Simulation summary

With DFT (r2SCAN), we obtain for Si₆CSn₄Ge (space group P1) (biaxial ε∥ = -0.5%, (010) plane) an E_strained − E_unstrained of 0.587 meV atom⁻¹ and an average of the two in-plane principal stresses (tension taken as positive) of -0.861 GPa.
With DD-PBE0, we obtain for Cs₂YScSe₄ (space group P3̄m1) (cell parameters taken from Cs₂YScS₄) a computed min. direct gap of 3.128 eV.
With TASK, we obtain for SrCaPd₂O₆ (space group Amm2) (uniaxial strain ∥ [010]: -0.8%) (remark: doubtful) a me* of 1.66 m_e.
Calculations on indium vanadate (space group Cmcm) (P = 5 GPa) with DSH yield a computed Eg of 6.4 eV.
Calculations on FeB-type titanium monosilicide with hybrid DFT (HSE06) yield a computed Eg of 0.0 eV. Experimentally, it has a band gap of 0 eV (metallic, no gap).
With TM, we obtain for PtNi₃Si₂ (space group P6̄m2) (P = 3 GPa) an average DOS within approximately ±0.2 eV of the Fermi level of 0.543 states/eV per atom.
With optPBE-vdW, we obtain for Fe₄Co₂SiGe (space group P4̄m2) (+4.5% [001]/[100] shear strain) a net spin moment of 1.2 μB per atom.
Calculations on Cu₃Sn (space group P6₃/mmc) with DFT-PBEsol yield a volume of 14 Å3/atom. When Cu3Sn (Cmcm) is measured, the volume is 14.29 Å³/atom (293 K, diffraction).